First-principles data

Within PBE, B1 HfC is found to have a volume of 13 Å³ per atom. tetragonal Mg2LiIr3In2 (P-4m2, no. 115) was studied in PW91, where its density of states at the Fermi level equals 0.263 states/eV per atom. orthorhombic RuIrGeSi (Pmn21, no. 31) was studied in SevenNet-0 (machine-learned potential), where its formation energy equals -0.5 eV per atom. Within rigid-ion Morse (force field), SnO2 (P6222) is found to have a volume of 24 Å³ per atom. As measured, SnO2 (P42/mnm) has a volume of 11.97 Å³/atom (diffraction). Within PET-OMat-S (machine-learned potential), orthorhombic Al3SbAs2 (Imm2, no. 44) is found to have a lowest optical phonon at the zone centre (negative if imaginary) of 75.12 cm⁻¹. Within r2SCAN, a 2D slab of CoO2 (+3.2% in-plane uniaxial strain perpendicular to the shortest lattice vector, other dimensions fixed) (remark: doubtful: the cells may be in different spin or electronic states, so their differences needn't come from the stated change) is found to have a largest spin moment on one atom of 0.966 μB. Within PBE, orthorhombic Mn3Co3Ga2N2 (Pmmm, no. 47) is found to have a density of states within about 0.2 eV of the Fermi level of 0.858 states/eV per atom, a spin polarisation near the Fermi level of -1.19 % and a largest spin moment on one atom of 1.240 μB. fcc Co was studied in LDA, where its elastic constant C44 equals 183.5 GPa and its largest spin moment on one atom equals 1.483 μB. When it is measured, the C44 is 92 GPa (298 K). When Co (cubic close-packed (fcc), nanocrystalline, Fm-3m) is measured, the ordered moment is 1.8 μB (film, 21.6 nm, for Co, 300 K, SQUID magnetometry). rhombohedral RhCo3Pt (R3m, no. 160) (+1.6% isotropic strain within the (0001) plane) was studied in r2SCAN+rVV10, where its density of states within about 0.2 eV of the Fermi level equals 0.926 states/eV per atom, its spin polarisation near the Fermi level equals -57.84 % and its largest spin moment on one atom equals 2.067 μB. hexagonal MnNiP (P-62m, no. 189) (+0.8% isotropic strain within the (0001) plane) was studied in PBE+rVV10L, where its net magnetic moment equals 0.8 μB per atom. tetragonal YTaO4 (P-4m2, no. 115) (fixed InTaO4 cell) was studied in PBEsol, where its calculated smallest direct gap equals 2.871 eV. When unstrained YTaO4 (C2/c) is measured, the band gap is 5.0 eV (transmittance). rhombohedral ScVAs2 (R-3m, no. 166) (+1.6% isotropic strain within the (0001) plane) was studied in r2SCAN, where its net magnetic moment equals 0.5 μB per atom. Within PBEsol, tetragonal Zn4ZrP2As2 (P4/mmm, no. 123) (+2% isotropic strain within the (001) plane) is found to have a calculated band gap of 0.0 eV. rhombohedral GaScO3 (R-3, no. 148) (+0.75% axial strain in the [11-20] direction) was studied in PBEsol, where its calculated smallest direct gap equals 4.375 eV. Within GW (G0W0 from PBE), cubic AlLaO3 (Pm-3m, no. 221) (+3% axial strain in the [110] direction) is found to have a calculated smallest direct gap of 4.586 eV. Experiment gives unstrained AlLaO3 (perovskite, R-3c) a band gap of 5.6 eV. tetragonal MgTiSe3 (P4mm, no. 99) was studied in vdW-DF-C09 (remark: doubtful: the gap is so narrow that the bands may be inverted), where its hole mass (harmonic mean over directions) equals 0.616 m_e. Within PBE, InBiCr2O6 (R3) is found to have a formation energy of -1.5 eV per atom. HgO (P63mc) was studied in MACE-MPA-0 (machine-learned potential), where its volume equals 19 Å³ per atom. As measured, HgO (Imm2) has a volume of 16.13 Å³/atom (diffraction). monoclinic ordered Sn0.25Si0.75O2 (C2/m, no. 12) (+0.5% isotropic strain within the (100) plane) was studied in GLLB-SC, where its mean electron effective mass equals 0.43 electron masses. Within PBE+D3(BJ), trigonal AlB3N2P2 (P3m1, no. 156) is found to have a density of 2.918 g/cm³, a mean distance to the nearest neighbour of 1.843 Å, a lattice constant a of 2.605 Å, a lattice constant c of 14.47 Å and a mean distance from the Al site to its 6 nearest neighbours of 2.605 Å. Within PBE0, cubic ZnTe (F-43m, no. 216) (+0.8% axial strain in the [001] direction) is found to have a calculated smallest direct gap of 2.467 eV. As measured, unstrained ZnTe (F-43m) has a band gap of 2.2 eV (approximate). Within MACE-MPA-0 (machine-learned potential), tetragonal Pb2HfNbO6 (P4/mmm, no. 123) is found to have a volume of 14 Å³ per atom. rhombohedral GaAl6P7 (R3m, no. 160) was studied in PBEsol, where its formation energy equals -0.5 eV per atom. Within TPSS, hexagonal LaIn2Bi2As (P-6m2, no. 187) (under 1 GPa) (remark: doubtful) is found to have a density of states within about 0.2 eV of the Fermi level of 0.121 states/eV per atom. Within rigid-ion Morse (force field), Sr2CaTi2O7 (I4mm) is found to have a volume of 13 Å³ per atom. rhombohedral Cr6PAs5 (R32, no. 155) was studied in r2SCAN, where its net magnetic moment equals 1.3 μB per atom. MgZnO2 (Pmn21) (-0.8% biaxial strain in the (001) plane) was studied in PET-MAD-S 1.6 (machine-learned potential), where its volume equals 12 Å³ per atom. Within WC, hexagonal CrSi2 is found to have a calculated smallest direct gap of 0.514 eV. As measured, CrSi2 (P6422) has a smallest direct gap of 0.67 eV (optical absorption). Within PBEsol, tetragonal InVO4 (I41/a, no. 88) (remark: without LO-TO splitting) is found to have a highest zone-center phonon frequency of 812 cm⁻¹. Experiment gives InVO4 (Cmcm) a highest zone-centre phonon of 918 cm⁻¹ (Raman). gray antimony (Sb) was studied in PET-OMat-S (machine-learned potential), where its volume equals 32 Å³ per atom. Measurements on Sb (R-3m) find a volume of 30.20 Å³/atom (diffraction). trigonal Mg2NF (P-3m1, no. 164) was studied in PBE (remark: doubtful: the gap is so narrow that the bands may be inverted), where its mean electron effective mass equals 0.14 electron masses. Within r2SCAN, SnGeSi2O8 (C2) (+3% biaxial strain in the (001) plane, other dimensions held) is found to have a calculated band gap of 4.2 eV.